Simulation summary

With r²SCAN, we obtain for beta-NiZn (Pm3̄m) a volume per atom of 12 Å³ per atom. When it is measured, the volume is 12.30 Å³/atom (diffraction).